{"formula": "cubic Laves phase V2Zr", "case": "ε_biax = +1% in the (110) plane", "xc": "AM05", "calculated bandgap [eV]": 0.00, "lab value": "unstrained V2Zr (Fd-3m): band gap 0 eV (a metal, no gap)"}
{"formula": "Pb2GeS3", "sg": "No. 164", "case": "ε_biax = +1.2% in the (0001) plane", "xc": "DFT (PBEsol)", "calculated bandgap [eV]": 0.00}
{"formula": "Ti2SnO6", "sg": "C222", "case": "on the lattice of Ti2GeO6", "xc": "HSE06 hybrid DFT", "calculated bandgap [eV]": 5.37}
{"formula": "hexagonal boron nitride", "case": "uniaxial strain ∥ [11-20]: -2%", "xc": "PBE0@PBE", "remark": "doubtful: the step to a band edge, which was taken from another method's bands, may not hold here", "calculated bandgap [eV]": 5.57, "lab value": "unstrained BN (hexagonal, P63/mmc): band gap 6.4 eV (approximate)"}
{"formula": "Sn2ZrHfS8", "sg": "No. 12", "case": "under uniaxial strain of +1% in the [010] direction, other dimensions fixed", "xc": "DFT (PBEsol)", "calculated bandgap [eV]": 0.18}
{"formula": "SnZnPt2", "sg": "No. 216", "case": "at 8 GPa", "xc": "DFT (PBEsol)", "calculated bandgap [eV]": 0.00}
{"formula": "monoclinic gallia", "case": "ε_biax = +3% in the (001) plane", "xc": "PBE0@PBE", "calculated bandgap [eV]": 4.23, "lab value": "unstrained Ga2O3 (monoclinic, C2/m): band gap 4.9 eV"}
{"formula": "MoMgLa2O6", "sg": "No. 148", "xc": "DFT (PBE)", "calculated bandgap [eV]": 0.00}
{"formula": "lanthanum dititanate pyrochlore", "case": "uniaxial strain ∥ [110]: -3%", "xc": "DFT (PBE)", "calculated bandgap [eV]": 2.76, "lab value": "unstrained La2Ti2O7 (P21): optical gap 4.0 eV"}
{"formula": "CsCl-type CsAu", "sg": "Pm-3m", "xc": "HSE06@PBE", "calculated bandgap [eV]": 1.14, "lab value": "band gap 2.5 eV"}
{"formula": "SnHfSr2O6", "sg": "No. 87", "xc": "DFT (PBEsol)", "calculated bandgap [eV]": 4.16}
{"formula": "InF2", "case": "sheet", "xc": "HSEsol", "calculated bandgap [eV]": 0.00}
{"formula": "Al4ZnMgO8", "sg": "No. 216", "xc": "AM05", "calculated bandgap [eV]": 4.44}
{"formula": "AlNi2", "sg": "No. 164", "case": "uniaxial strain ∥ [11-20]: +4.5%", "xc": "DFT-LDA", "calculated bandgap [eV]": 0.00}
{"formula": "WSiAs", "sg": "No. 129", "xc": "BLYP", "calculated bandgap [eV]": 0.00}
{"formula": "SnGe3Se4", "sg": "Pm", "case": "+3% biaxial strain in the (001) plane", "xc": "DFT-LDA", "calculated bandgap [eV]": 0.74}
{"formula": "LuRbSe2", "sg": "No. 166", "case": "under +2.25% shear between [11-20] and [1-100]", "xc": "DFT (PBE)", "calculated bandgap [eV]": 1.98}
{"formula": "SnK2CSiO7", "sg": "No. 11", "xc": "HSE06@PBE", "calculated bandgap [eV]": 5.14}
{"formula": "PbGe3", "sg": "No. 115", "case": "at the lattice parameters of SnGe3", "xc": "LAK", "calculated bandgap [eV]": 0.00}
{"formula": "Pd3Na", "sg": "No. 139", "case": "ε_biax = +3% in the (001) plane", "xc": "DFT (PBEsol)", "calculated bandgap [eV]": 0.00}
{"formula": "Al2Zn2O5", "sg": "No. 194", "case": "at 8 GPa", "xc": "PBEsol+D3(BJ)", "calculated bandgap [eV]": 2.43}
{"formula": "InAlGa2Y2N6", "sg": "No. 1", "case": "ordering with P1 symmetry, 50% of pairs unlike", "xc": "HSE06+D3(BJ)-ATM", "calculated bandgap [eV]": 3.23}
{"formula": "K3TaNb2O9", "sg": "P4mm", "case": "+1% uniaxial strain along [110]", "xc": "HSE06@PBE", "calculated bandgap [eV]": 3.42}
{"formula": "lead sulphide", "case": "sheet, at the lattice parameters of SnS", "xc": "HSE06@PBE", "calculated bandgap [eV]": 1.77}
{"formula": "ordered Ta0.5Nb0.5Mo3", "sg": "No. 123", "xc": "RPBE", "calculated bandgap [eV]": 0.00}
{"formula": "Al4CaMgO8", "sg": "No. 216", "xc": "PBE0@PBE", "calculated bandgap [eV]": 7.00}
{"formula": "Zn4Mg3O7", "sg": "No. 160", "case": "ε_biax = +1% in the (11-20) plane", "xc": "DFT (PBE)", "calculated bandgap [eV]": 1.07}
{"formula": "tellurium(I) iodide", "case": "sheet, biaxially strained in plane by +1.5%", "xc": "HSE06@PBE", "calculated bandgap [eV]": 1.53}
{"formula": "AlB2N2P", "sg": "Cm", "xc": "DFT-LDA", "calculated bandgap [eV]": 0.57}
{"formula": "CuScSrS3", "sg": "No. 63", "case": "at the lattice parameters of SrLuCuS3", "xc": "HSEsol", "calculated bandgap [eV]": 1.95, "lab value": "unstrained CuScSrS3 (Cmcm): band gap 2.24 eV (powder, diffuse reflectance)"}
{"formula": "NiMnCl2Br2", "sg": "No. 12", "xc": "rVV10", "calculated bandgap [eV]": 0.18}
{"formula": "In3Ga2Sb5", "sg": "R3m", "case": "-3% biaxial strain in the (0001) plane", "xc": "r2SCAN meta-GGA", "calculated bandgap [eV]": 0.00}